Calculated properties

crystal & symmetry & case & experiment & method & remark & result \\
\hline
thortveitite-type Sc₂Si₂O₇ & - & - & density = 3.39 g/cm³, a = 6.503, b = 8.498, c = 4.682 Å (structure refinement, on the paper's own axes) & DFT-PBEsol & - & ρ 3.402 g cm⁻³; average nearest-neighbor distance 1.713 angstrom; unit-cell parameter a 6.479 angstrom; lattice constant b 8.489 angstrom; unit cell dimension c 4.695 angstrom; ∠(a, c) of the conventional cell 102.7 ° \\
Pd6GeSi2 & P-6 & - & - & MACE-MPA-0 (machine-learned potential) & without LO-TO splitting & highest Γ-point phonon frequency 347 cm-1 \\
SnSiGe2 & Pmm2 & at 4 GPa & - & PET-MAD-S 1.6 (machine-learned potential) & without LO-TO splitting & highest Γ-point phonon frequency 389 cm-1 \\
Ag₂CuAl & P3m1 & - & - & SCAN & - & D(E) averaged from about 0.2 eV below to about 0.2 eV above EF 0.199 states/eV per atom; mean Fermi speed 10.64 10⁵ m/s \\
ordered W₀.₂₅Mo₀.₇₅S₂ & Cm & +1.5% axial strain along [001] at fixed cross-section & - & PBE+D3(BJ) & - & energy relative to the unstrained structure 2.790 meV per atom; uniaxial stress (tension positive) 3.398 GPa \\
PbMgS2 & R3m & at 3 GPa & - & DFT (LDA) & - & cell volume per atom 26 Å³ per atom \\
ordered Mg₀.₅Cd₀.₅Sn₀.₅Ge₀.₅O₃ & R3 & -2% strain applied along the [1-100] axis & - & RPBE & - & hole conductivity effective mass (directional harmonic mean) 1.931 m₀ \\
ordered SnS₀.₅Se₁.₅ & - & two-dimensional crystal & - & DFT-PBEsol & - & hole conductivity effective mass (directional harmonic mean) 0.390 m₀ \\
Li6CdCl8 & Fm-3m & - & - & SevenNet-0 (machine-learned potential) & - & polycrystalline longitudinal sound velocity 4.520 km s⁻¹; polycrystalline transverse sound velocity 2.550 km s⁻¹; θD from elastic constants 317.5 K \\
ordered Zn₀.₅Hg₀.₅Se₀.₅Te₀.₅ & P3m1 & - & - & Stillinger-Weber (force field) & - & bulk elastic modulus 55 GPa \\
ordered Na₀.₂₅Li₀.₇₅H & Pmmm & -0.75% biaxial strain parallel to (100) & - & DFT-PBE & - & electron band mass 0.38 m₀ \\
PbSrFeBiO₆ & F-43m & under 3 GPa & - & CHGNet 0.3.0 (machine-learned potential) & not the ground state & cell volume per atom 14 Å³ per atom \\
Hg2SSe & P63mc & - & - & DFT-PBE & - & bulk elastic modulus 46 GPa \\
cubic SrSnO3 & Pm-3m & +1% uniaxial strain along [111] & unstrained SrSnO3 (Pnma): volume = 13.13 Å³/atom (diffraction) & rigid-ion Morse (force field) & - & cell volume per atom 14 Å³ per atom \\
MgSnO₂ & P-6m2 & - & - & DFT-PBE & - & ρ 4.550 g cm⁻³; average nearest-neighbor distance 2.262 angstrom; unit-cell parameter a 3.918 angstrom; unit cell dimension c 4.805 angstrom; ⟨d⟩ from the Sn site to its 5 NNs 2.318 angstrom \\
ordered Ge₀.₅Si₀.₅S₂ & P-4m2 & - & - & DFT (LDA) & - & electron band mass 0.39 m₀ \\
BeCu3O4 & P3m1 & - & - & DFT-PBEsol & - & magnetic moment 0.0 μ_B/atom \\
Ga3AlP2As2 & Pmm2 & +1% uniaxial strain along [001] & - & DFT-PBE & - & unit-cell parameter a 3.966 angstrom; lattice constant b 3.967 angstrom; unit cell dimension c 11.34 angstrom; ρ 4.168 g cm⁻³; average nearest-neighbor distance 2.422 angstrom; shortest Al–X distance (X in the first shell) 2.403 angstrom \\
Mg2CuGe & F-43m & - & - & DFT (r2SCAN) & - & E_form 0.1 eV atom⁻¹ \\
LiPd & P-6m2 & +1.5% biaxial strain parallel to (10-10) & - & PET-OMAD-S (machine-learned potential) & without LO-TO splitting & highest Γ-point phonon frequency 392 cm-1 \\
α-Mg3Bi2 & P-3m1 & - & shear modulus = 13.4 GPa (resonant ultrasound spectroscopy), Young's modulus = 36 GPa (by resonant ultrasound spectroscopy) & DFT-PBEsol & doubtful & Voigt–Reuss–Hill shear modulus 16.19 GPa; E_VRH 42.78 GPa; stiffness matrix element C11 64.11 GPa; stiffness matrix element C12 35.54 GPa; stiffness matrix element C13 22.53 GPa; stiffness matrix element C33 70.33 GPa \\
SnGa₄Se₇ & Pc & -0.5% strain applied along the [001] axis & - & DFT-PBEsol & - & energy relative to the unstrained structure 0.132 meV per atom; uniaxial stress (tension positive) -0.236 GPa \\
ordered Si₀.₅Ge₀.₂₅Sn₀.₂₅ & Cm & +0.5% strain applied along the [100] axis & - & GFN1-xTB (tight binding) & - & energy relative to the unstrained structure 0.161 meV per atom; uniaxial stress (tension positive) 0.318 GPa \\
anatase-type ZrO₂ & - & - & ZrO2 (monoclinic, P21/c): shear modulus = 96 GPa (polycrystal, 298 K); ZrO2 (phase not stated): Young's modulus = 200 GPa (ceramic, in tension) & DFT-PBEsol & - & Voigt–Reuss–Hill shear modulus 37.84 GPa; E_VRH 106.2 GPa; stiffness matrix element C11 330.4 GPa; stiffness matrix element C12 107.7 GPa; stiffness matrix element C13 142.7 GPa \\